tetragonal TaCrH3 (P4/nmm) (no spin) was studied in r2SCAN, where its cell volume per atom equals 7.4 Å³ per atom.
Within r2SCAN+rVV10, NaBe2(BO3)F2 (Ccc2) is found to have a cell volume per atom of 14.1 Å³ per atom. In the lab, NaBe2(BO3)F2 (C2) shows a volume of 10.66 Å³/atom (diffraction).
Within r2SCAN, trigonal CuZr3Te6 (P-31m) (no spin) is found to have a cell volume per atom of 28.0 Å³ per atom.
trigonal Ce(HPO3)2 (P-3m1) was studied in r2SCAN+rVV10, where its cell volume per atom equals 13.5 Å³ per atom. Experiment gives it a volume of 14.28 Å³/atom (293 K, diffraction).
Within r2SCAN, orthorhombic LiAsO2 (lithium metaarsenite) (Iba2) is found to have a cell volume per atom of 14.4 Å³ per atom.
tetragonal silver tetraiodomercurate was studied in PBE, where its cell volume per atom equals 40.0 Å³ per atom. As measured, it has a volume of 36.01 Å³/atom (diffraction).
Within r2SCAN, tetragonal LaAgTa2O7 (I-4m2) is found to have a cell volume per atom of 14.8 Å³ per atom.
Within r2SCAN, BaCdSbH (Pmn21) is found to have a cell volume per atom of 26.1 Å³ per atom.
Within r2SCAN+D4, trigonal CdGa2Ge2Te2Cl2 (P-3m1) is found to have a cell volume per atom of 27.1 Å³ per atom.
Within r2SCAN, tetragonal Sr2CuInO3S (P4/nmm) is found to have a cell volume per atom of 16.2 Å³ per atom.
Within PBEsol, monoclinic LiAl2Se3Br (Cm) is found to have a cell volume per atom of 25.2 Å³ per atom.
tetragonal CeFePN (P4/nmm) was studied in r2SCAN, where its cell volume per atom equals 16.0 Å³ per atom.